Task: estimate the LDA+U result for Ge3HfO8 in #12.
Answer: calculated E_gap 1.79 eV

When KNbO3 (Amm2) is measured, the static permittivity is 700 (293 K, approximate value).
Task: estimate the PBE result for rhombohedral perovskite potassium niobium oxide.
Answer: static εr 27.6

Task: estimate the PBE result for ZnSiS3 in #161.
Answer: unit cell dimension a 6.077 Å, lattice parameter c 16.25 Å, volumetric mass density 3.635 g/cm3 and mean nearest-neighbour (NN) spacing 2.289 Å

Measurements on AlN (P63mc) find a band gap of 6.28 eV.
Q: What does GW (G₀W₀@PBE) give for rock-salt aluminum nitride?
A: The calculated E_gap is 6.04 eV.

Measurements on BP (F-43m) find an electron mass of 0.67 m_e (zincblende, 300 K).
Task: estimate the LDA result for zinc-blende BP in F-43m.
Answer: effective mass of electrons 0.31 m_e

Task: estimate the SevenNet-l3i5 (machine-learned potential) result for TaNbN2 in #150.
Answer: average volume per atom 11.7 Å3/atom

Q: What does PBE+D3(BJ) give for Nb2W2S7Se in #156 ([1-100] axis strained uniaxially by +1.5%)?
A: The unit cell dimension a is 3.269 Å, the lattice parameter c is 24.16 Å, the volumetric mass density is 6.426 g/cm3, the mean nearest-neighbour (NN) spacing is 2.445 Å, the smallest first-neighbour distance of selenium is 2.573 Å and the largest Se–ligand distance in the first coordination shell is 2.583 Å.

As measured, WC (P-6m2) has a density of 15.8 g/cm³ (297 K, approximate).
Q: What does PBEsol give for tungsten carbide (WC) in #186?
A: The volumetric mass density is 13.12 g/cm3, the mean nearest-neighbour (NN) spacing is 1.974 Å, the unit cell dimension a is 3.093 Å, the lattice parameter c is 5.982 Å and the mean distance d_avg of the 4 nearest atoms from the W site is 2.035 Å.

Q: What does PBEsol give for Al3As2Sb in #156?
A: The second-order elastic constant C13 is 32.81 GPa, the second-order elastic constant C33 is 134.1 GPa and the second-order elastic constant C44 is 26.86 GPa.

Q: What does PBE give for KLiNb2O6 in #146 (remark: doubtful)?
A: The effective mass of electrons is 2.22 m_e.

Task: estimate the PBEsol result for SnHfSiO6 in P1.
Answer: average volume per atom 15.5 Å3/atom

When FeCl3 (R-3) is measured, the ordered moment is 4.3 μB (for Fe, at 4.2 K, by neutron diffraction).
Task: estimate the PBE result for iron(III) chloride (FeCl3) in #221.
Answer: highest spin moment of any atom 3.599 μB

Q: What does RPBE give for Si2CGe in R3m (+1.5% biaxial strain in the (0001) plane)?
A: The calculated E_gap is 0.00 eV.

Experiment gives CsCl (Pm-3m) at ambient pressure a band gap of 8.3 eV.
Q: What does HSE06@PBE give for beta-cesium chloride (P = 6 GPa)?
A: The calculated lowest direct band-gap energy E_dir is 5.941 eV.

Q: What does PBE+D3(BJ) give for TaMoS4 in #187 (-2% biaxial strain parallel to (0001))?
A: The average volume per atom is 17.4 Å3/atom.

Task: estimate the PBE result for SnZnSeTe in Pm.
Answer: formation enthalpy -0.34 eV per atom

Task: estimate the PBEsol result for CaMgF4 in #36 (remark: doubtful: it includes the strain energy of another functional's geometry).
Answer: energy relative to the Pmn21 phase -52.92 meV atom⁻¹

Q: What does TPSS give for spinel tin(IV) nitride in #227?
A: The average volume per atom is 13.5 Å3/atom.

Task: estimate the PBEsol result for LaScTa2O8 in #8 ([100] axis strained uniaxially by +1%).
Answer: total energy per atom referenced to zero strain 0.314 meV atom⁻¹ and σ (uniaxial, tension positive) 1.053 GPa

Q: What does GLLB-SC give for Sn3GeO4 in Cm (at 8 GPa)?
A: The harmonic average of the effective mass of holes over crystal directions is 1.065 m_e.

Q: What does PBE give for Hg3Zn in #225?
A: The calculated E_gap is 0.00 eV.

Task: estimate the r2SCAN result for Ga3AlB2N6 in #8.
Answer: harmonic average of the effective mass of holes over crystal directions 0.667 m_e

Task: estimate the PET-OMAD-S (machine-learned potential) result for KLiH2S2 in #115.
Answer: average volume per atom 19.5 Å3/atom

Task: estimate the LDA result for InScO3 in #8 (remark: doubtful: it includes the strain energy of another functional's geometry).
Answer: formation enthalpy -2.83 eV per atom